Simulation summary

Calculations on TaNb5 (space group #65) with PET-OMat-S (machine-learned potential) (remark: without LO-TO splitting) yield an ω_max(Γ) of 174 cm⁻¹. With LAK, we obtain for magnesium pyrovanadate (Mg2V2O7) (space group #12) (remark: doubtful: it includes the strain energy of another functional's geometry) an E_form of -2.84 eV atom⁻¹. In the lab, Mg2V2O7 (P-1) shows a formation enthalpy of -2.671 eV/atom (298 K, Kubaschewski's thermochemical tables). With HSE, we obtain for CdGa4P4Se (space group #160) (on the lattice of CdAl4P4Se) a calculated minimum direct band gap of 2.113 eV. Calculations on Lu4SnN2S (space group #187) with r²SCAN yield a phonon contribution to the basal-plane electrical resistivity at 300 K of 19.45 μΩ-cm, a c-axis ρe-ph at 300 K of 294.8 μΩ-cm, a dimensionless electron–phonon coupling λel-ph of 0.313 and an electron mean free path at 300 K of 7.607 nm. With HSE, we obtain for GaAl4As2Sb3 (space group #119) a calculated minimum direct band gap of 1.619 eV. Calculations on Rb4ZnP2 (space group #166) with GGA-PBEsol yield a hole conductivity effective mass (directional harmonic mean) of 1.759 m0, a G_Hill of 7.64 GPa, an E_VRH of 19.81 GPa, a single-crystal elastic constant C11 of 28.68 GPa and a single-crystal elastic constant C12 of 10.58 GPa. Calculations on La3YC8 (space group #71) with HSE yield an E_form of -0.24 eV atom⁻¹. Calculations on ScAlF6 (space group #148) with PET-MAD-S 1.6 (machine-learned potential) yield a bulk elastic modulus of 25 GPa. With PET-OMAD-S (machine-learned potential), we obtain for YRuIr (space group #74) (+3% biaxial strain in the (001) plane) an energy difference ΔE with respect to the unstrained lattice of 19.78 meV per atom and a mean in-plane normal stress in the tension-positive convention of 5.913 GPa. Calculations on Ca2ZrTiO6 (space group #12) with AM05 (remark: doubtful) yield a hole conductivity effective mass (directional harmonic mean) of 2.137 m0. With r²SCAN, we obtain for MgHgC4N4S4 (space group #82) an atomic volume of 20.4 Å^3/atom. With HSE, we obtain for RuPt4 (space group #87) (remark: without LO-TO splitting) an ω_max(Γ) of 183 cm⁻¹. Calculations on CaAu2In (space group P4/mmm) with HSE yield an atomic volume of 21.9 Å^3/atom. With WC, we obtain for Ti2HfBi (space group #123) (on the lattice of Ti2TaBi) a calculated band gap of 0.00 eV. Calculations on KBiO2 (space group #15) (+3% biaxial strain in the (010) plane, other dimensions held) with GGA-PBEsol yield a static dielectric constant κ of 16.7. With HSE06+BSE, we obtain for LiAlSe2 (space group I-42d) (on the lattice of LiAlS2) a BSE refractive index at 589 nm of 2.458. Calculations on TiTe3 (space group Cmcm) with r²SCAN+D3(BJ) yield an atomic volume of 27.4 Å^3/atom. With HSE, we obtain for B20 RuGe (space group #198) (+2.25% biaxial strain in the (111) plane) a calculated minimum direct band gap of 0.678 eV, an energy difference ΔE with respect to the unstrained lattice of 18.60 meV per atom and a mean in-plane normal stress in the tension-positive convention of 9.063 GPa. As measured, unstrained RuGe (B20 cubic, P213) has a band gap of 0.15 eV (ceramic, electrical resistivity). With r²SCAN0, we obtain for MgCd6SeTe6 (space group #160) a calculated band gap of 2.53 eV. With HSE, we obtain for BaRh2Sb2 (space group #139) a single-crystal elastic constant C33 of 73.07 GPa, a single-crystal elastic constant C44 of 37.54 GPa, a VRH Poisson's ratio of 0.282, a polycrystalline longitudinal elastic wave velocity vl of 3.778 km s⁻¹, an isotropic aggregate VS of 2.080 km s⁻¹ and a ΘD (elastic) of 237.7 K. Calculations on Ga3AlNAs3 (space group #6) (+1% biaxial strain in the (001) plane, other dimensions held) with GGA-PBEsol (remark: without LO-TO splitting) yield an ω_max(Γ) of 497 cm⁻¹. Calculations on SrPdAl3 (space group #42) with GGA-PBEsol yield an atomic volume of 20.5 Å^3/atom. Calculations on Ga5P4Sb (space group #44) with r²SCAN yield a hole conductivity effective mass (directional harmonic mean) of 0.279 m0. With HISS, we obtain for Be2SSe (space group I-42d) (at 4 GPa) a calculated band gap of 4.04 eV. Calculations on RbKS5 (space group #8) (at 3 GPa) with r²SCAN (remark: without LO-TO splitting) yield an ω_max(Γ) of 500 cm⁻¹. With r²SCAN, we obtain for KTlAgTaSe4 (space group #23) (remark: without LO-TO splitting) an ω_max(Γ) of 267 cm⁻¹. With GGA-PBEsol, we obtain for Ag2Sc2S3Se (space group #5) (+1% biaxial strain in the (001) plane) a frequency of the lowest Γ-point optical mode (negative values denote imaginary frequencies) of 18.06 cm⁻¹, a mean high-frequency relative permittivity of 7.165 and a directionally averaged long-wavelength refractive index of 2.677. Calculations on Mg2In3GaO8 (space group #166) with MACE-MPA-0 (machine-learned potential) yield an atomic volume of 12.6 Å^3/atom. Calculations on RbKF2 (space group #225) with AFQMC yield a bulk elastic modulus of 44 GPa. Calculations on NbPtGa (space group F-43m) (+2% uniaxial strain along [001]) with DFT-LDA yield an atomic volume of 17.6 Å^3/atom. Calculations on SrPb3S4 (space group #166) (+1% uniaxial strain along [1-100], other dimensions held) with mBEEF yield an energy difference ΔE with respect to the unstrained lattice of 0.634 meV per atom and a stress along the uniaxial loading direction (positive for tension) of 0.917 GPa. With r²SCAN+D3(BJ), we obtain for CaZn2SeO6 (space group #148) (on the lattice of CaZn2TeO6) a calculated band gap of 2.38 eV.